First-principles data

(001) BrNaO₃ surface (space group P2₁3), 13.3 Å thick film; LDA; ionization potential (IP) 7.08 eV
LiBC (space group P63/mmc), (11-20) surface, 5.5 Å film; PBE0@PBE; ionization potential (IP) 4.78 eV
3R-MoTe₂, 2D form, 3-layer-thick film; rVV10 (remark: doubtful); ionization potential (IP) 4.94 eV; vs experimental value: MoTe2 (P63/mmc): ionisation energy 4.9 eV ((0001) face, photoemission)
(110) thortveitite-type Ge₂In₂O₇ surface, 10.5 Å thick film; PBEsol; ionization potential (IP) 7.43 eV
(010) Cd₂Hg₃Te₆Zn surface (space group Cm), 13.5 Å thick film; WC; ionization potential (IP) 5.01 eV
(111) antifluorite K₂S surface, 17.2 Å thick film; PW91; ionization potential (IP) 3.26 eV
(001) B1 GaN surface, 10.7 Å thick film; r²SCAN+D3(BJ); ionization potential (IP) 4.89 eV; vs experimental value: GaN (P63mc): ionisation energy 7.5 eV (p-type; sum of electron affinity and band gap)
3R-S₂W, 2D form, 3-layer-thick film; PBE+D3(BJ) (remark: doubtful); ionization potential (IP) 5.03 eV; vs experimental value: S2W (R3m): ionisation energy 5.74 eV (film, 1 layer)
HgGeCl6, sheet; PBE+D3; ionization potential (IP) 7.45 eV
orthorhombic GeSe, 2D form, 3-layer-thick film; PBEsol; ionization potential (IP) 4.58 eV; vs experimental value: GeSe (orthorhombic (GeS-type, Pnma)): ionisation energy 5.47 eV (photoemission)
F₄FeMg, (100)-oriented slab, ~10 Å slab cut parallel to the {110} planes of the tetragonal parent structure; r²SCAN; ionization potential (IP) 5.03 eV
(110) Mg₃O₅Zn₂ surface (space group I4/mmm), 4.2 Å thick film; B3LYP; ionization potential (IP) 6.07 eV
S₃Sb₄Se₃ (space group P2/m), 2D form, 1L; PBE+D3; ionization potential (IP) 5.49 eV
GeCrTe3, sheet; revTPSS; ionization potential (IP) 4.86 eV
(100) HfO₂ surface (space group P4₂/nmc), 8.9 Å thick film; PBEsol; ionization potential (IP) 5.11 eV
1T-HfSe₂ (space group P3̄m1), 2D form, 4-layer-thick film; r²SCAN; ionization potential (IP) 5.78 eV